When SiC (cubic, F-43m) is measured, the smallest direct gap is 6.0 eV (300 K).
Task: estimate the HSE06+D3(BJ) result for 4H-carborundum.
Answer: calculated smallest valence-to-conduction band gap at the same k-point 4.405 eV

Q: What does PBEsol give for Ba2PbTiO6 (Pmm2) (under uniaxial strain of -1.2% in the [100] direction)?
A: The E(ε) − E(0) is 1.477 meV/atom and the σ (uniaxial, tension positive) is -2.533 GPa.

Q: What does LDA give for NiPd (P4mm)?
A: The calculated band-gap energy is 0.00 eV.

Q: What does PBE give for ordered Na0.5Li0.5Te (P6_3/mmc) (biaxially strained by +0.75% in the (0001) plane) (remark: doubtful)?
A: The N(E) within ~0.2 eV of E_F is 0.079 states/eV per atom.

Q: What does PBE give for Li2VNbO6 (R-3) (constrained to the Li2TaNbO6 lattice)?
A: The nearest-neighbor distance averaged over all atoms is 1.966 Å and the ⟨d⟩ from the V site to its 6 NNs is 1.911 Å.

Task: estimate the LDA result for Hf4SO7 (P1) (-1% uniaxial strain along [010]) (remark: doubtful).
Answer: electron effective mass 1.02 m0

Task: estimate the PBEsol result for ordered Hf0.5Zr0.5CO4 (I-4m2) (1.5 GPa).
Answer: hole conductivity effective mass (directional harmonic mean) 2.131 m0

As measured, ZnS (P63mc) has a volume of 19.76 Å³/atom (10-layer polytype, diffraction).
Task: estimate the r2SCAN+D3(BJ)-ATM result for 10H-ZnS (P63mc).
Answer: volume per atom 19.4 Å^3/atom